DFT-r2SCAN gives tetragonal Ti$_{2}$IrIn [I4/mmm, #139] an E$_{f}$ of -0.6 eV atom⁻¹.
DFT-r2SCAN gives orthorhombic YAgGe$_{2}$Se$_{4}$ [Fmm2, #42] an E$_{f}$ of -0.8 eV atom⁻¹.
DFT-r2SCAN gives triclinic Y$_{6}$HfTcSi$_{8}$O$_{28}$ [P1, #1] an E$_{f}$ of -3.3 eV atom⁻¹.
DFT-r2SCAN gives hexagonal SrBe$_{3}$O$_{4}$ [P6$_{3}$22, #182] an E$_{f}$ of -3.0 eV atom⁻¹.
In the lab, Ag2MoO4 (Fd-3m) shows a formation enthalpy of -840.9 kJ/mol, or -1.245 eV per atom. r2SCAN+U predicts that cubic silver orthomolybdate has an E$_{f}$ of -1.2 eV atom⁻¹.
DFT-r2SCAN gives triclinic LaBi$_{10}$AuTa$_{4}$O$_{28}$ [P1, #1] an E$_{f}$ of -2.0 eV atom⁻¹.
DFT-r2SCAN gives tetragonal Mg$_{7}$Zn$_{5}$O$_{12}$ [P4/mmm, #123] an E$_{f}$ of -2.4 eV atom⁻¹.
r2SCAN+rVV10 gives monoclinic Ac$_{4}$Ga$_{2}$PN$_{5}$ [C2/c, #15] an E$_{f}$ of -1.1 eV atom⁻¹.
r2SCAN+D4 predicts that hexagonal ScBr$_{2}$ [P6$_{3}$/mmc, #194] has an E$_{f}$ of -1.8 eV atom⁻¹.
DFT-r2SCAN predicts that Fe5GaAl2 [I4/mmm] has an E$_{f}$ of -0.1 eV atom⁻¹.
DFT-HSE06 predicts that monoclinic HfGe$_{2}$O$_{6}$ [C2/c, #15] has an E$_{f}$ of -2.3 eV atom⁻¹.
DFT-r2SCAN gives trigonal Ba$_{6}$PdGe$_{14}$Si$_{9}$O$_{54}$ [P3, #143] an E$_{f}$ of -2.4 eV atom⁻¹.
DFT-r2SCAN predicts that rhombohedral Zn$_{15}$Os(CO$_{3}$)$_{16}$ [R$\bar{3}$, #148] has an E$_{f}$ of -1.5 eV atom⁻¹.
DFT-r2SCAN gives tetragonal TiMoSb [I4/mmm, #139] an E$_{f}$ of -0.4 eV atom⁻¹.
DFT-r2SCAN predicts that LuSbO3 [Pnma] has an E$_{f}$ of -2.5 eV atom⁻¹.
r2SCAN+rVV10 gives orthorhombic Na$_{3}$In$_{2}$P$_{3}$ [Cmc2$_{1}$, #36] an E$_{f}$ of -0.5 eV atom⁻¹.
r2SCAN+rVV10 predicts that rhombohedral Sc$_{2}$PdSb$_{2}$ [R3m, #160] has an E$_{f}$ of -1.1 eV atom⁻¹.
DFT-PBEsol gives monoclinic LaNb$_{3}$O$_{9}$ [C2/m, #12] an E$_{f}$ of -2.9 eV atom⁻¹.
DFT-r2SCAN gives Na3CuNb2Sb2O12 [R-3] an E$_{f}$ of -2.1 eV atom⁻¹.
DFT-HSE06 gives monoclinic GeSi$_{11}$As [Cm, #8] an E$_{f}$ of 0.0 eV atom⁻¹.
r2SCAN+rVV10 predicts that orthorhombic thallic phosphate [Pnma, #62] has an E$_{f}$ of -1.8 eV atom⁻¹.
r2SCAN+rVV10 predicts that tetragonal Ag$_{14}$Te [P4/nmm, #129] has an E$_{f}$ of 0.0 eV atom⁻¹.
DFT-r2SCAN predicts that Na2W6N9 [P-62m] has an E$_{f}$ of -0.6 eV atom⁻¹.
DFT-r2SCAN gives monoclinic Sc$_{2}$W$_{3}$N$_{6}$ [Cm, #8] an E$_{f}$ of -1.3 eV atom⁻¹.